1. cubic cobalt monoaluminide (CoAl) (P213): PBE density of states within about 0.4 eV of the Fermi energy 0.924 states/eV per atom
2. monoclinic BaSrAl7Ga (Cm): MACE-MPA-0 (machine-learned potential) bulk modulus B 54 GPa
3. CuSi2P3 (P3m1), (11-20) surface, 3.8 Å film: PBE surface energy γ 0.4 J/m²
4. vanadium(IV) oxide(R), (100) face, 11.3 Å thick film: PBEsol surface energy γ 0.7 J/m²
5. monoclinic SnPtS2Se2 (C2/m), sheet, 2L: PBE+D3(BJ) electron affinity χ 4.8 eV
6. cubic LiGa3 (111) surface (Pm-3m), 7.0 Å thick film: PBEsol surface energy γ 0.6 J/m²
7. monoclinic ordered AgBr0.5I0.5 (100) surface (C2/m), 19.2 Å thick film: PBE (remark: doubtful: the cells may differ in a second way, such as a distortion that only some of them made, so their differences needn't come from the stated change) mean nearest-neighbour (NN) spacing 2.776 Å, film thickness (nucleus to nucleus) 18.36 Å, minimum atomic pair distance r_min 2.633 Å
8. InGaScAlO6 (Cm): PBEsol formation energy from the elements -2.6 eV atom⁻¹
9. rhombohedral EuPbTe2 (R-3m), Pb_Eu^× center, supercell of 28 atoms: HSE06 total spin moment per cell 42 Bohr magnetons, highest spin moment of any atom 6.729 Bohr magnetons
10. triclinic AlIn3Ga2N6 (P1): MACE-MPA-0+D3(BJ) (machine-learned potential) bulk modulus B 138 GPa
11. monoclinic MnRhP4 (P2/m): LDA lattice parameter a 5.023 Å, b-axis lattice constant 2.766 Å, length of lattice vector c 5.712 Å, D_calc 5.896 g/cm³, mean nearest-neighbour (NN) spacing 2.232 Å, lattice parameter β (conventional cell) 90.02 deg
12. diamond cubic elemental silicon (110) surface (Fd-3m), film thickness: 13.6 Å, termination: H: HSE06 electron affinity χ 3.5 eV
13. Sn2GeSi (R-3m): optB88-vdW bulk modulus B 44 GPa
14. defect chalcopyrite CdGa2Se4 (I-4), Tl substituting for Cd, 1 in 5: TPSS calculated widest gap in the density of states around EF 0.889 eV, calculated E_LUMO − E_HOMO 0.000 eV [measured: undoped CdGa2Se4 (I-4): band gap 2.43 eV]
15. LuN (Fm-3m), (001) surface, 14.1 Å film: HSE06 ionization potential (IP) 3.8 eV
16. AlInCO (P3m1), (11-20) surface, 3.5 Å film: PBEsol electron affinity χ 4.2 eV